## PbZnTe2 (lead zinc telluride), neutral point defect V(Zn) in a sheet, 36 atoms/cell
optPBE-vdW results
remark: doubtful
net spin moment of the cell: 0.306 μB
largest spin moment on one atom: 0.016 μB

## SrMg2Rh2 (space group I4/mmm)
hybrid DFT (HSE06) results
formation energy: -0.38 eV per atom

## LaCu2GaGe (space group I4mm), Sn substituting for Ga, 1 in 5
SG4 results
density of states within about 0.4 eV of the Fermi level: 0.366 states/eV per atom

## SrCoNiP2 (space group I-4m2), (100) surface, 3.8 Å film
HSEsol results
remark: doubtful: it includes the strain energy of another functional's geometry
surface energy: 1.11 J/m²

## Mn3Fe2Si3 (manganese iron silicide) (space group P6_3/mcm), point defect Ni(Mn), 1 of 12 replaced
DFT-PBEsol results
remark: doubtful
lattice constant a: 6.656 Å
lattice constant c: 4.619 Å
mean distance from the doped site to its 15 nearest neighbours: 2.675 Å
change in volume per atom: 2.646 %

## Ta2S3 (tantalum sulfide) (space group P2_1/m)
PET-OMAD-S (machine-learned potential) results
remark: without LO-TO splitting
highest zone-center phonon: 410 cm⁻¹

## C40 chromium disilicide (space group P6_222)
N12-SX results
calculated widest gap near the Fermi level: 1.446 eV
calculated gap between filled and empty levels: 1.446 eV
experiment: band gap = 0.35 eV (C40, single crystal)

## Rb2PdSSe (space group Cmc2_1), (100) facet, t_film = 3.7 Å
DFT-PBEsol results
electron affinity: 2.31 eV

## CdZn7Te8 (cadmium zinc telluride) (space group Cm), point defect Al(Zn) (site 6 of 7), 1 of 21 replaced
DFT (LDA) results
remark: doubtful: it includes the strain energy of another functional's geometry
substitution energy: 1.05 eV

## BaPtAl2 intermetallic (space group R3m), (11-20) facet, t_film = 10.9 Å
optB88-vdW results
remark: doubtful
density of states within about 0.2 eV of the Fermi level: 0.567 states/eV per atom

## CuNO3 (cuprous nitrate) (space group R-3c), point defect Cd(Cu), 1 of 8 replaced
DFT (LDA) results
calculated gap between filled and empty levels: 0.000 eV

## Ru2RhNi2Al5 intermetallic (space group P4mm), (110) facet, t_film = 6.3 Å
vdW-DF-C09 results
work function: 4.75 eV

## RuSn5Pb3 intermetallic (space group P-62m)
DFT-PBEsol results
calculated band gap: 0.00 eV

## YPSe4 (space group P-1), isolated sheet, 2-layer stack
PET-MAD-S 1.6+D3(BJ) (machine-learned potential) results
cleavage energy: 0.29 J/m²

## Hf4TiN5 (space group I4/m)
r2SCAN+SOC results
density of states within about 0.2 eV of the Fermi level: 0.357 states/eV per atom

## In2Ga4Te3S3 (space group Cm)
r2SCAN+D3(BJ) results
volume: 27.0 Å³ per atom

## Cd4HgS4Se (space group Imm2), (100) facet, t_film = 8.3 Å
hybrid DFT (HSE06) results
calculated smallest direct gap: 2.121 eV

## ZrTi2In5 intermetallic (space group I4/mmm), neutral point defect V(Ti), 32-site supercell, all Δμ = 0 relative to the elemental phases
DFT (LDA) results
remark: doubtful: it includes the strain energy of another functional's geometry
formation energy: 1.22 eV

## Pd3Se2 (palladium selenide) (space group Cmcm)
hybrid DFT (HSE06) results
calculated band gap: 0.00 eV

## GeS (germanium(II) sulfide) (space group P3m1), isolated sheet, 1 monolayer
hybrid DFT (HSE06) results
calculated smallest direct gap: 3.513 eV
experiment: bulk GeS (Pnma): smallest direct gap = 1.6 eV (single crystal, room-temperature absorption)

## Ti3Pt2Ga intermetallic (space group P4/mmm)
TASK results
density of states within about 0.4 eV of the Fermi level: 0.831 states/eV per atom

## CaTiO3 (space group R-3), (10-11) surface, 8.7 Å film
hybrid DFT (HSE06) results
surface energy: 0.96 J/m²

## V5Pd intermetallic (space group C2/m), (100) facet, t_film = 8.9 Å
DFT (r2SCAN) results
mean distance to the nearest neighbour: 2.431 Å
distance between the film's outermost nuclei: 7.426 Å
shortest distance between two atoms: 2.188 Å

## SrScAgSSe2 (space group Cmcm)
DFT-PBEsol results
transverse speed of sound in a polycrystal: 2.441 km/s
elastic Debye temperature: 288.4 K